Relaxed structures from a DFT study of H on Se's site in PbSe (Fm-3m)

They can include metastable forms and reference structures, such as a clean host or a free molecule. Learned potentials proposed many of the starting structures, and made any amorphous part.

A periodic cell (HPb27Se26, charge +1), relaxed in r2SCAN+rVV10 with forces of up to 0.14 eV/Å left:
54
Lattice="9.2109 0 -9.2109 0 9.2109 -9.2109 9.2109 9.2109 0" pbc="T T T"
Pb 9.234 9.224 -18.401
Pb 15.387 15.353 -18.359
Se 9.158 9.201 -15.408
Se 15.265 15.351 -15.359
Pb 9.218 6.151 -15.329
Pb 6.205 9.193 -15.297
Pb 15.167 12.279 -15.201
H 13.011 12.217 -14.63
Pb 12.444 12.279 -12.479
Se 12.269 9.219 -12.359
Se 9.219 12.28 -12.358
Se 12.271 15.35 -12.367
Se 9.193 6.14 -12.349
Se 6.115 9.224 -12.306
Se 15.366 12.281 -12.27
Pb 6.225 6.19 -12.2
Pb 12.345 6.187 -12.21
Pb 3.13 9.192 -12.214
Pb 9.275 9.235 -12.243
Pb 6.241 12.299 -12.184
Pb 9.279 15.353 -12.247
Se 9.131 3.068 -9.288
Se 12.217 6.149 -9.261
Se 3.01 9.202 -9.259
Se 9.149 9.207 -9.27
Se 9.147 15.344 -9.271
Pb 6.128 3.084 -9.184
Se 6.071 6.142 -9.226
Pb 3.095 6.151 -9.205
Pb 9.238 6.154 -9.188
Pb 6.181 9.236 -9.152
Pb 12.304 9.233 -9.204
Se 15.282 9.207 -9.227
Se 6.062 12.279 -9.202
Pb 9.202 12.293 -9.224
Se 12.206 12.282 -9.196
Se 9.155 6.149 -6.201
Se 3.006 6.238 -6.199
Se 12.22 9.17 -6.197
Se 9.229 12.284 -6.213
Pb 12.236 12.321 -6.191
Se 6.217 3.075 -6.15
Pb 9.106 3.083 -6.148
Pb 6.208 6.186 -6.08
Pb 12.317 6.28 -6.106
Pb 3.111 9.149 -6.1
Se 6.061 9.218 -6.149
Pb 9.219 9.235 -6.122
Pb 0.033 3.086 -3.088
Se 6.113 6.131 -3.096
Se 9.193 9.209 -3.137
Se 3.057 3.074 -2.995
Pb 6.226 9.184 -2.985
Pb 3.07 3.084 -0.103

A periodic cell (HPb27Se26, charge +1), relaxed in r2SCAN+rVV10 with forces of up to 0.13 eV/Å left:
54
Lattice="9.2109 0 -9.2109 0 9.2109 -9.2109 9.2109 9.2109 0" pbc="T T T"
Pb 15.392 15.348 -18.352
Se 9.185 9.212 -15.409
Se 15.265 15.318 -15.372
Pb 9.257 6.171 -15.322
Pb 6.236 9.161 -15.298
Pb 12.425 9.499 -15.294
Pb 15.209 12.187 -15.282
H 13.041 11.68 -15.2
Pb 9.204 3.086 -12.281
Se 9.185 6.132 -12.335
Se 6.113 9.209 -12.307
Se 12.27 9.247 -12.346
Se 9.202 12.274 -12.338
Se 15.326 12.259 -12.286
Se 12.257 15.37 -12.329
Pb 6.201 6.15 -12.234
Pb 12.341 6.214 -12.243
Pb 3.133 9.204 -12.198
Pb 9.273 9.217 -12.249
Pb 6.223 12.288 -12.204
Pb 12.352 12.296 -12.206
Pb 9.27 15.368 -12.25
Se 9.159 3.06 -9.281
Se 12.232 6.147 -9.26
Se 9.165 9.211 -9.272
Se 12.234 12.297 -9.277
Se 9.159 15.34 -9.268
Pb 6.166 3.07 -9.203
Se 6.089 6.121 -9.237
Pb 3.107 6.201 -9.152
Pb 9.248 6.158 -9.175
Pb 0.045 9.212 -9.169
Se 3.024 9.236 -9.234
Pb 6.204 9.195 -9.182
Pb 12.322 9.214 -9.175
Se 15.296 9.199 -9.225
Se 6.075 12.261 -9.205
Pb 9.186 12.3 -9.205
Se 6.21 3.051 -6.157
Se 9.147 6.137 -6.199
Se 3.018 6.177 -6.18
Se 12.245 9.149 -6.182
Se 6.097 9.18 -6.161
Se 9.249 12.281 -6.206
Pb 9.103 3.086 -6.135
Pb 3.019 3.214 -6.11
Pb 6.183 6.155 -6.079
Pb 12.315 6.295 -6.095
Pb 9.268 9.224 -6.108
Se 6.11 6.119 -3.091
Se 9.194 9.215 -3.13
Se 3.044 3.093 -3.022
Pb 6.224 9.183 -2.981
Pb 3.073 3.096 -0.097

A periodic cell (HPb27Se26, charge +1), relaxed in r2SCAN+rVV10 with forces of up to 0.14 eV/Å left:
54
Lattice="9.2109 0 -9.2109 0 9.2109 -9.2109 9.2109 9.2109 0" pbc="T T T"
Pb 9.222 9.184 -18.356
Pb 15.388 15.342 -18.335
Pb 12.359 12.174 -18.147
H 12.797 11.761 -16.016
Se 9.168 9.219 -15.359
Pb 9.229 6.184 -15.261
Pb 6.199 9.172 -15.268
Pb 12.357 9.338 -15.332
Pb 15.287 12.231 -15.333
Se 15.273 15.336 -15.341
Se 9.177 6.123 -12.28
Se 6.103 9.202 -12.273
Se 12.253 9.22 -12.288
Se 9.183 12.27 -12.278
Se 15.326 12.259 -12.272
Se 12.243 15.378 -12.259
Pb 9.206 3.076 -12.187
Pb 6.184 6.13 -12.192
Pb 12.318 6.168 -12.156
Pb 3.105 9.226 -12.174
Pb 9.254 9.199 -12.208
Pb 15.392 9.205 -12.181
Pb 6.155 12.285 -12.176
Pb 9.247 15.365 -12.193
Pb 12.297 12.291 -12.126
Se 12.235 12.266 -9.255
Se 9.175 3.038 -9.187
Pb 6.182 3.054 -9.188
Se 6.091 6.108 -9.194
Se 12.244 6.101 -9.159
Se 3.024 9.183 -9.175
Pb 6.213 9.161 -9.166
Se 9.175 9.194 -9.207
Pb 12.316 9.156 -9.171
Se 15.297 9.187 -9.188
Se 6.096 12.245 -9.174
Pb 9.206 12.27 -9.183
Se 9.163 15.317 -9.203
Pb 3.113 6.143 -9.109
Pb 9.26 6.125 -9.132
Se 6.139 3.059 -6.118
Pb 9.041 3.083 -6.089
Se 9.142 6.135 -6.139
Se 3.011 6.213 -6.113
Se 6.087 9.193 -6.13
Pb 9.225 9.207 -6.057
Se 12.236 9.17 -6.124
Se 9.13 12.282 -6.138
Pb 2.97 3.19 -5.98
Pb 6.157 6.167 -6.045
Pb 12.308 6.303 -6.036
Se 3.056 3.088 -3.053
Se 6.099 6.127 -3.06
Se 9.183 9.21 -3.079

A periodic cell (HPb64Se63, charge +1), relaxed in r2SCAN+rVV10:
128
Lattice="-12.2813 0 12.2813 0 12.2813 12.2813 -12.2813 12.2813 0" pbc="T T T"
Se -2.985 3.071 3.035
Pb -0.132 3.071 3.036
Se -6.192 6.141 3.044
Pb -6.159 9.207 3.046
Se -9.251 9.299 3.033
Se -12.325 12.279 3.034
Pb -9.228 12.203 3.057
Se -6.174 3.07 6.111
Pb -3.073 3.07 6.14
Se -9.242 6.14 6.094
Pb -6.161 6.136 6.125
Se -3.099 6.139 6.109
Pb -0.027 6.132 6.107
Se -12.31 9.213 6.103
Pb -9.239 9.207 6.126
Se -6.173 9.206 6.112
Pb -3.092 9.208 6.118
Se -15.381 12.282 6.109
Pb -12.311 12.289 6.108
Se -9.233 12.291 6.086
Pb -6.152 12.251 6.134
Se -12.302 15.351 6.078
Pb -6.145 3.069 9.211
Se -12.316 6.141 9.173
Se -6.177 6.139 9.186
Pb -3.1 6.14 9.185
Pb -9.245 6.171 9.184
Se -15.386 9.211 9.181
Pb -12.32 9.213 9.177
Se -9.245 9.217 9.176
Pb -6.168 9.208 9.193
Se -3.105 9.21 9.181
Pb -0.039 9.207 9.178
Se -18.458 12.282 9.186
Pb -15.38 12.28 9.186
Se -12.312 12.284 9.173
Pb -9.243 12.296 9.177
Se -6.179 12.283 9.188
Pb -3.101 12.278 9.184
Se -15.38 15.351 9.186
Pb -12.304 15.351 9.162
Se -9.243 15.352 9.175
Pb -6.184 15.351 9.218
Se -12.312 18.419 9.172
Pb -9.244 18.407 9.173
Se -9.25 3.07 9.299
Se -12.336 3.071 12.23
Pb -9.248 3.071 12.153
Pb -12.324 6.144 12.243
Se -9.252 6.146 12.239
Pb -15.389 9.213 12.247
Se -12.321 9.211 12.246
Pb -9.251 9.214 12.219
Pb -3.107 9.207 12.247
Se -21.532 12.279 12.241
Pb -12.324 12.282 12.242
Pb -0.041 12.278 12.245
Se -12.33 15.352 12.236
Pb -9.257 15.353 12.185
Pb -12.325 18.421 12.242
Se -9.253 18.421 12.25
Se -12.321 21.492 12.246
Se -15.393 6.141 12.251
Pb -6.178 6.132 12.258
Se -18.464 9.212 12.257
Se -6.182 9.209 12.258
Pb -18.458 12.288 12.256
Se -15.394 12.284 12.255
Se -9.252 12.284 12.251
Pb -6.174 12.273 12.257
Se -3.111 12.28 12.252
Se -18.488 15.351 12.265
Pb -15.403 15.351 12.261
Se -6.188 15.351 12.259
Se -15.394 18.419 12.254
Pb -6.176 18.428 12.255
Se -12.328 6.146 15.315
Pb -15.382 6.171 15.322
Pb -9.234 6.234 15.333
Se -9.253 9.125 15.315
Se -15.391 9.217 15.322
Pb -12.348 9.214 15.316
Pb -6.157 9.211 15.328
Se -18.48 12.291 15.333
Pb -15.388 12.296 15.323
Se -12.316 12.284 15.314
Pb -9.249 12.305 15.317
Se -6.191 12.283 15.325
Pb -3.1 12.251 15.322
Se -15.39 15.351 15.323
Pb -12.38 15.353 15.308
Pb -6.202 15.351 15.334
Se -18.483 18.412 15.333
Pb -15.393 18.407 15.323
Se -12.317 18.422 15.313
Pb -9.252 18.407 15.315
Se -15.391 21.487 15.322
Pb -12.346 21.492 15.316
Pb -18.633 15.341 15.434
Se -9.204 15.353 15.362
H -20.846 15.304 15.999
Pb -21.413 15.341 18.213
Se -12.31 9.209 18.384
Pb -9.239 9.211 18.41
Se -15.379 12.283 18.388
Pb -12.309 12.274 18.392
Se -9.241 12.283 18.376
Pb -6.161 12.284 18.405
Se -18.448 15.351 18.399
Pb -15.347 15.35 18.382
Se -12.307 15.351 18.378
Pb -9.231 15.352 18.364
Se -21.515 18.412 18.365
Pb -18.437 18.448 18.411
Se -15.38 18.419 18.387
Pb -12.312 18.428 18.391
Se -18.455 21.496 18.393
Pb -15.374 21.492 18.399
Se -12.315 12.28 21.455
Pb -9.244 12.251 21.467
Se -15.391 15.351 21.456
Pb -12.349 15.351 21.46
Se -18.461 18.42 21.468
Pb -15.383 18.423 21.464
Se -21.526 21.487 21.458
Pb -18.449 21.492 21.474
Pb -15.388 15.351 24.498
Pb -21.532 21.492 24.502

A periodic cell (HPb64Se63, charge +1), relaxed in r2SCAN+rVV10:
128
Lattice="-12.2813 0 12.2813 0 12.2813 12.2813 -12.2813 12.2813 0" pbc="T T T"
Se -2.981 3.074 3.03
Pb -0.126 3.075 3.036
Se -6.181 6.133 3.039
Se -9.236 9.22 3.036
Pb -6.181 9.19 3.041
Se -12.306 12.31 3.032
Se -6.183 3.068 6.106
Pb -3.085 3.067 6.136
Se -9.239 6.138 6.1
Pb -6.161 6.141 6.119
Se -3.099 6.136 6.104
Se -12.301 9.213 6.096
Pb -9.233 9.222 6.092
Se -6.169 9.208 6.104
Se -15.372 12.279 6.103
Pb -12.303 12.282 6.096
Se -9.221 12.311 6.093
Pb -6.138 12.261 6.142
Se -12.309 15.352 6.096
Pb -9.202 15.343 6.17
Se -9.237 15.359 9.087
Pb -6.144 3.067 9.193
Se -12.31 6.14 9.168
Se -6.171 6.135 9.18
Pb -3.096 6.138 9.178
Pb -9.238 6.176 9.175
Se -15.379 9.207 9.173
Pb -12.31 9.211 9.168
Se -9.237 9.217 9.169
Pb -6.162 9.201 9.182
Se -3.096 9.206 9.175
Se -18.448 12.28 9.177
Pb -15.368 12.274 9.176
Se -12.302 12.284 9.167
Pb -9.231 12.273 9.187
Se -6.166 12.281 9.181
Se -15.381 15.347 9.18
Pb -6.152 15.349 9.195
Pb -12.327 15.353 9.174
Se -12.308 18.42 9.17
Se -9.245 3.08 9.268
Se -12.322 3.072 12.234
Pb -9.235 3.075 12.153
Se -15.388 6.137 12.243
Pb -12.316 6.147 12.24
Se -9.245 6.15 12.236
Pb -15.382 9.206 12.245
Se -12.312 9.213 12.238
Pb -9.241 9.216 12.216
Pb -3.097 9.204 12.247
Pb -18.438 12.272 12.232
Se -15.38 12.28 12.247
Pb -12.311 12.278 12.235
Se -9.241 12.297 12.24
Se -3.097 12.278 12.245
Se -12.307 15.355 12.244
Se -15.387 18.415 12.246
Pb -12.316 18.428 12.242
Se -9.247 18.421 12.24
Se -12.308 21.495 12.243
Pb -6.169 6.136 12.259
Se -18.457 9.209 12.254
Se -6.172 9.207 12.251
Se -21.512 12.313 12.254
Pb -6.16 12.268 12.256
Se -18.481 15.343 12.267
Pb -15.389 15.349 12.264
Pb -9.243 15.365 12.259
Se -6.185 15.35 12.257
Se -12.328 6.149 15.311
Pb -15.381 6.173 15.317
Pb -9.231 6.242 15.325
Se -9.243 9.104 15.316
Se -15.386 9.214 15.315
Pb -12.344 9.213 15.312
Pb -6.14 9.193 15.322
Se -18.449 12.288 15.323
Pb -15.346 12.294 15.32
Se -12.309 12.291 15.309
Pb -9.226 12.312 15.325
Se -6.174 12.282 15.319
Pb -3.07 12.251 15.319
Se -15.396 15.348 15.319
Se -9.202 15.319 15.32
Pb -6.19 15.347 15.332
Pb -12.37 15.365 15.317
Se -18.48 18.407 15.323
Pb -15.389 18.409 15.319
Se -12.325 18.426 15.309
Pb -9.248 18.486 15.317
Se -15.375 21.485 15.315
Pb -12.3 21.518 15.312
Pb -21.404 12.475 15.353
Pb -18.61 15.267 15.355
H -20.838 14.696 15.481
Pb -12.307 6.144 18.387
Pb -15.373 9.203 18.387
Se -12.304 9.212 18.382
Pb -9.234 9.215 18.419
Se -15.371 12.281 18.384
Pb -12.301 12.274 18.392
Se -9.233 12.296 18.385
Pb -6.152 12.268 18.393
Se -18.464 15.341 18.384
Pb -15.369 15.349 18.374
Se -12.296 15.354 18.37
Pb -9.236 15.362 18.371
Se -21.516 18.428 18.383
Pb -18.44 18.425 18.392
Se -15.379 18.415 18.383
Pb -12.31 18.431 18.382
Se -18.448 21.487 18.389
Pb -15.371 21.485 18.384
Pb -12.309 9.21 21.456
Pb -15.368 12.272 21.462
Se -12.303 12.283 21.453
Pb -9.232 12.266 21.47
Se -15.382 15.347 21.45
Pb -12.335 15.352 21.456
Pb -21.517 18.449 21.464
Se -18.452 18.415 21.459
Pb -15.377 18.421 21.456
Se -21.518 21.498 21.461
Pb -18.445 21.483 21.462
Pb -12.304 12.282 24.535
Pb -15.378 15.348 24.499
Pb -18.452 18.424 24.528
Pb -21.523 21.515 24.543

A periodic cell (HPb27Se26, charge +1), relaxed in r2SCAN+rVV10 with forces of up to 0.15 eV/Å left:
54
Lattice="9.2109 0 -9.2109 0 9.2109 -9.2109 9.2109 9.2109 0" pbc="T T T"
Se 9.229 9.187 -15.355
Pb 12.148 9.46 -15.335
Pb 9.377 12.182 -15.331
Se 15.377 15.378 -15.334
H 11.522 11.68 -15.116
Pb 9.187 3.076 -12.256
Se 9.224 6.137 -12.286
Pb 6.149 6.163 -12.267
Pb 12.289 6.195 -12.309
Se 6.147 9.231 -12.26
Pb 9.163 9.187 -12.267
Se 12.291 9.235 -12.304
Pb 15.343 9.217 -12.291
Pb 6.184 12.303 -12.27
Se 9.233 12.274 -12.302
Pb 12.265 12.283 -12.261
Se 15.362 12.291 -12.252
Se 12.29 15.367 -12.293
Pb 12.268 18.411 -12.271
Pb 12.254 9.21 -9.259
Se 12.274 12.312 -9.291
Pb 6.171 3.096 -9.204
Se 9.223 3.064 -9.217
Pb 3.068 6.219 -9.217
Se 6.136 6.153 -9.193
Pb 9.2 6.15 -9.207
Se 12.279 6.166 -9.222
Pb 15.349 6.171 -9.207
Pb 6.105 9.22 -9.215
Se 9.211 9.224 -9.209
Se 15.339 9.238 -9.181
Se 3.052 9.256 -9.186
Se 6.128 12.296 -9.197
Pb 9.152 12.293 -9.249
Se 9.215 15.345 -9.215
Pb 3.144 3.215 -6.221
Pb 9.134 9.159 -6.165
Pb 6.118 0.031 -6.149
Se 6.101 3.099 -6.108
Se 9.259 6.114 -6.144
Pb 0.017 6.161 -6.149
Se 3.101 6.195 -6.148
Pb 6.153 6.183 -6.135
Pb 12.292 6.302 -6.147
Se 6.129 9.234 -6.115
Se 12.297 9.153 -6.136
Pb 6.25 12.306 -6.13
Se 9.126 12.279 -6.145
Pb 9.216 6.146 -3.088
Se 6.149 6.151 -3.059
Se 9.232 9.217 -3.081
Se 3.079 3.09 -3.046
Pb 3.044 3.1 -0.142
Pb 9.167 9.194 -0.052

A periodic cell (HPb64Se63, charge +1), relaxed in r2SCAN+rVV10:
128
Lattice="-12.2813 0 12.2813 0 12.2813 12.2813 -12.2813 12.2813 0" pbc="T T T"
Pb -3.084 0.02 3.071
Pb -6.056 3.094 3.063
Se -3.041 3.074 3.071
Pb -9.184 6.215 3.055
Se -6.115 6.154 3.068
Pb -12.257 9.197 3.064
Se -9.203 9.236 3.066
Se -12.268 12.298 3.071
Se -6.137 3.08 6.131
Pb -3.058 3.072 6.125
Pb -12.27 6.144 6.138
Se -9.193 6.145 6.128
Se -3.054 6.139 6.137
Pb -6.119 6.155 6.138
Pb -15.342 9.209 6.14
Se -12.266 9.214 6.131
Pb -9.198 9.226 6.119
Se -6.134 9.219 6.138
Se -15.345 12.285 6.141
Se -9.212 12.314 6.128
Se -12.247 15.346 6.121
Pb -18.412 12.282 6.153
Pb -12.293 12.264 6.165
Pb -9.218 15.343 6.186
Se -9.195 15.364 9.113
Pb -15.341 6.144 9.21
Se -12.269 6.139 9.205
Se -6.13 6.146 9.208
Pb -9.2 6.182 9.197
Pb -18.412 9.217 9.215
Se -15.344 9.211 9.211
Pb -12.278 9.205 9.207
Se -9.204 9.224 9.2
Pb -6.13 9.217 9.21
Se -3.063 9.211 9.21
Se -18.42 12.289 9.218
Pb -15.354 12.278 9.216
Se -12.274 12.284 9.211
Pb -9.207 12.278 9.211
Se -6.138 12.29 9.213
Pb -3.07 12.277 9.212
Pb -18.383 15.359 9.208
Se -15.338 15.352 9.206
Pb -12.287 15.352 9.208
Pb -15.341 18.425 9.207
Se -12.268 18.42 9.201
Se -9.2 3.085 9.297
Pb -9.212 3.08 12.177
Pb -9.203 9.223 12.241
Pb -15.33 3.074 12.299
Se -12.246 3.066 12.289
Se -15.339 6.14 12.28
Pb -12.273 6.142 12.279
Pb -18.405 6.158 12.278
Se -9.2 6.158 12.268
Pb -6.124 6.155 12.276
Pb -21.485 9.242 12.288
Se -18.419 9.221 12.286
Pb -15.348 9.211 12.283
Se -12.273 9.213 12.277
Se -6.133 9.223 12.281
Se -21.497 12.321 12.291
Pb -18.422 12.291 12.294
Se -15.348 12.285 12.285
Pb -12.286 12.274 12.28
Se -9.205 12.305 12.273
Pb -6.13 12.285 12.276
Se -3.066 12.286 12.285
Se -18.402 15.362 12.274
Pb -15.345 15.355 12.252
Se -12.251 15.358 12.275
Pb -9.192 15.375 12.267
Se -6.137 15.364 12.288
Se -15.338 18.424 12.278
Pb -12.273 18.432 12.264
Se -9.197 18.43 12.27
Pb -15.345 21.493 12.281
Se -12.269 21.497 12.281
Pb -15.321 6.133 15.348
Se -12.242 6.133 15.346
Pb -9.2 6.253 15.345
Se -9.196 9.115 15.345
Pb -12.299 9.199 15.345
Se -12.269 12.289 15.348
Pb -9.204 12.323 15.342
Se -9.233 15.331 15.342
Pb -12.243 15.355 15.339
Se -12.257 18.424 15.342
Pb -15.334 18.463 15.349
Pb -18.418 9.245 15.353
Se -15.346 9.211 15.351
Se -18.419 12.319 15.358
Pb -15.364 12.257 15.352
Se -6.13 12.301 15.356
Pb -21.584 12.473 15.379
Pb -24.369 15.269 15.376
Pb -18.314 15.363 15.354
Se -15.459 15.361 15.357
Se -18.392 18.441 15.351
Pb -18.372 21.504 15.353
Se -15.334 21.504 15.351
H -22.146 14.697 15.509
Pb -12.269 6.149 18.41
Pb -15.344 9.209 18.42
Se -12.269 9.214 18.416
Pb -18.407 12.287 18.419
Se -15.343 12.284 18.423
Pb -12.277 12.277 18.415
Se -9.201 12.303 18.42
Se -18.406 15.357 18.421
Se -12.26 15.356 18.41
Pb -9.195 15.369 18.386
Se -21.478 18.433 18.416
Pb -18.404 18.432 18.423
Se -15.335 18.422 18.421
Pb -21.479 21.502 18.447
Se -18.411 21.5 18.424
Pb -15.342 15.354 18.454
Se -12.275 12.285 21.487
Pb -18.389 15.359 21.489
Se -15.339 15.352 21.5
Pb -12.291 15.353 21.489
Se -18.412 18.426 21.491
Pb -21.48 18.455 21.481
Pb -24.558 21.488 21.487
Se -21.485 21.503 21.492
Pb -21.488 24.553 21.494
Pb -12.286 12.277 24.536

A periodic cell (HPb27Se26, charge +1), relaxed in r2SCAN+rVV10 with forces of up to 0.18 eV/Å left:
54
Lattice="9.2109 0 -9.2109 0 9.2109 -9.2109 9.2109 9.2109 0" pbc="T T T"
Pb 12.2 12.271 -18.246
H 12.012 12.251 -16.107
Se 9.238 9.216 -15.359
Pb 18.39 15.383 -15.362
Pb 6.153 9.204 -15.347
Se 15.367 15.367 -15.331
Pb 6.156 6.148 -12.265
Se 9.251 6.141 -12.286
Pb 12.294 6.134 -12.253
Pb 3.078 9.233 -12.26
Se 6.172 9.223 -12.258
Pb 9.208 9.209 -12.293
Se 12.313 9.204 -12.269
Pb 15.362 9.217 -12.269
Se 9.253 12.287 -12.295
Se 12.311 15.381 -12.267
Pb 6.14 12.289 -12.241
Pb 12.289 12.286 -12.211
Se 15.42 12.29 -12.247
Pb 12.259 9.179 -9.257
Pb 9.147 12.28 -9.28
Se 12.279 12.286 -9.348
Se 9.191 3.071 -9.197
Se 6.131 6.144 -9.181
Se 12.27 6.139 -9.151
Pb 15.333 6.145 -9.215
Pb 9.174 6.165 -9.244
Se 3.056 9.21 -9.156
Pb 6.12 9.211 -9.222
Se 9.212 9.223 -9.203
Se 15.341 9.217 -9.18
Se 6.115 12.287 -9.158
Pb 15.344 12.284 -9.208
Se 9.213 15.343 -9.202
Pb 12.265 15.382 -9.245
Pb 9.22 3.071 -6.212
Pb 3.056 9.14 -6.16
Pb 9.171 9.18 -6.156
Pb 3.055 3.075 -6.085
Se 6.202 3.079 -6.111
Se 9.24 6.141 -6.148
Se 3.09 6.226 -6.111
Pb 6.159 6.16 -6.132
Pb 12.278 6.222 -6.145
Se 12.3 9.135 -6.112
Se 6.151 9.216 -6.118
Pb 6.211 12.289 -6.13
Se 9.129 12.286 -6.132
Se 3.125 3.084 -3.211
Pb 0.027 3.075 -3.052
Pb 9.213 6.15 -3.08
Se 9.249 9.223 -3.078
Se 6.171 6.149 -3.048
Pb 9.165 9.181 -0.041

A periodic cell (HPb64Se63, charge +1), relaxed in r2SCAN+rVV10:
128
Lattice="-12.2813 0 12.2813 0 12.2813 12.2813 -12.2813 12.2813 0" pbc="T T T"
Pb -3.075 3.071 0.004
Pb -9.211 12.223 3.048
Pb -6.098 3.072 3.074
Se -2.968 3.071 3.072
Pb -9.196 6.137 3.071
Se -6.126 6.135 3.078
Pb -12.282 9.21 3.069
Se -9.197 9.303 3.075
Pb -15.337 12.287 3.072
Se -12.259 12.291 3.062
Se -6.111 3.072 6.14
Pb -12.264 6.148 6.141
Se -9.189 6.144 6.142
Se -3.049 6.14 6.141
Se -12.26 9.212 6.136
Se -6.123 9.211 6.144
Se -15.33 12.284 6.14
Pb -12.264 12.284 6.141
Se -9.193 12.285 6.149
Pb -15.322 15.353 6.145
Se -12.245 15.352 6.133
Pb -9.19 3.072 6.206
Pb -6.118 6.142 6.151
Pb -15.333 9.214 6.154
Pb -9.191 9.213 6.163
Pb -18.399 12.284 6.15
Pb -9.191 15.353 6.21
Se -9.183 15.352 9.066
Pb -9.195 0.034 9.215
Pb -12.234 3.071 9.197
Se -9.194 3.071 9.155
Pb -15.335 6.148 9.21
Se -12.263 6.139 9.208
Pb -9.195 6.108 9.218
Se -6.126 6.139 9.217
Pb -18.399 9.216 9.216
Se -15.335 9.213 9.214
Pb -12.273 9.21 9.204
Se -9.195 9.202 9.212
Pb -6.118 9.209 9.216
Se -3.054 9.211 9.214
Se -18.408 12.285 9.217
Pb -15.339 12.278 9.209
Se -12.264 12.283 9.209
Pb -9.194 12.255 9.202
Se -6.124 12.282 9.217
Pb -18.434 15.353 9.228
Se -15.34 15.352 9.211
Pb -12.288 15.352 9.189
Pb -15.339 18.427 9.209
Se -12.264 18.422 9.209
Se -12.263 3.07 12.299
Pb -18.413 6.149 12.281
Se -15.345 6.139 12.286
Se -9.208 6.125 12.313
Pb -12.285 6.156 12.266
Pb -21.486 9.213 12.271
Se -18.418 9.213 12.291
Pb -15.35 9.212 12.273
Se -12.27 9.213 12.284
Pb -9.205 9.207 12.27
Se -6.137 9.21 12.291
Pb -3.069 9.211 12.273
Se -21.489 12.298 12.31
Pb -18.412 12.285 12.281
Se -15.343 12.283 12.286
Pb -12.28 12.28 12.27
Se -9.202 12.283 12.289
Pb -6.133 12.274 12.281
Se -3.064 12.284 12.286
Pb -0.006 12.266 12.265
Se -18.426 15.352 12.325
Pb -15.365 15.352 12.262
Se -12.265 15.352 12.291
Pb -9.213 15.352 12.291
Se -6.135 15.352 12.292
Pb -18.414 18.419 12.282
Se -15.343 18.421 12.286
Pb -12.281 18.424 12.27
Se -9.203 18.422 12.291
Se -12.27 21.491 12.284
Pb -21.549 15.345 12.499
H -21.852 15.318 14.628
Se -12.258 6.132 15.344
Pb -9.209 6.21 15.334
Se -12.261 12.289 15.35
Pb -24.503 15.349 15.293
Pb -12.251 15.353 15.342
Se -9.205 15.352 15.285
Se -12.26 18.415 15.35
Pb -15.335 6.136 15.353
Se -9.198 9.119 15.356
Pb -18.393 9.214 15.359
Se -15.338 9.208 15.353
Pb -12.284 9.212 15.35
Se -18.405 12.286 15.354
Pb -15.342 12.26 15.354
Pb -9.197 12.293 15.35
Se -6.127 12.29 15.359
Pb -18.311 15.352 15.356
Se -15.44 15.352 15.363
Se -18.403 18.421 15.355
Pb -15.341 18.445 15.355
Pb -18.391 21.491 15.359
Se -15.337 21.496 15.353
Pb -15.333 9.211 18.435
Se -12.26 9.211 18.418
Pb -18.402 12.278 18.431
Se -15.331 12.283 18.423
Pb -12.264 12.276 18.421
Se -9.189 12.281 18.422
Se -18.394 15.353 18.434
Se -12.256 15.352 18.405
Pb -24.545 18.421 18.423
Se -21.473 18.423 18.432
Pb -18.401 18.428 18.432
Se -15.331 18.423 18.424
Pb -21.473 21.493 18.447
Se -18.404 21.494 18.425
Pb -15.334 15.353 18.45
Pb -12.273 9.213 21.485
Pb -15.335 12.276 21.491
Se -12.263 12.284 21.488
Pb -18.374 15.353 21.489
Se -15.322 15.353 21.499
Pb -21.475 18.449 21.484
Se -18.405 18.423 21.498
Se -21.477 21.502 21.494

A periodic cell (HPb27Se26, charge +1), relaxed in HSE06:
54
Lattice="9.2109 0 -9.2109 0 9.2109 -9.2109 9.2109 9.2109 0" pbc="T T T"
Pb 9.237 9.227 -18.399
Pb 15.391 15.358 -18.36
Se 9.158 9.203 -15.411
Se 15.26 15.351 -15.365
Pb 9.222 6.161 -15.326
Pb 6.211 9.19 -15.298
Pb 15.184 12.284 -15.184
H 13.009 12.237 -14.63
Pb 12.458 12.284 -12.458
Se 9.19 6.138 -12.351
Se 12.263 9.221 -12.367
Se 9.211 12.279 -12.356
Se 12.265 15.35 -12.37
Se 6.109 9.228 -12.31
Se 15.363 12.281 -12.27
Pb 6.223 6.194 -12.203
Pb 12.341 6.188 -12.208
Pb 3.128 9.19 -12.21
Pb 9.271 9.23 -12.244
Pb 6.238 12.297 -12.19
Pb 9.276 15.358 -12.245
Se 9.134 3.066 -9.284
Se 12.218 6.149 -9.26
Se 3.008 9.202 -9.26
Se 9.148 9.208 -9.272
Se 9.147 15.347 -9.273
Pb 6.146 3.085 -9.184
Se 6.068 6.138 -9.23
Pb 3.098 6.16 -9.2
Pb 9.238 6.15 -9.187
Pb 6.181 9.23 -9.155
Pb 12.308 9.224 -9.199
Se 15.279 9.211 -9.23
Se 6.062 12.28 -9.209
Pb 9.207 12.296 -9.22
Se 12.209 12.281 -9.159
Se 6.219 3.075 -6.167
Se 9.158 6.149 -6.201
Se 3.002 6.223 -6.205
Se 6.053 9.22 -6.156
Se 12.215 9.171 -6.202
Se 9.264 12.281 -6.21
Pb 12.233 12.32 -6.195
Pb 9.075 3.084 -6.145
Pb 6.213 6.188 -6.085
Pb 12.32 6.311 -6.103
Pb 3.111 9.103 -6.101
Pb 9.223 9.223 -6.117
Pb 0.033 3.085 -3.07
Se 6.109 6.128 -3.099
Se 9.19 9.211 -3.139
Se 3.042 3.075 -2.992
Pb 6.226 9.182 -2.989
Pb 3.072 3.085 -0.136
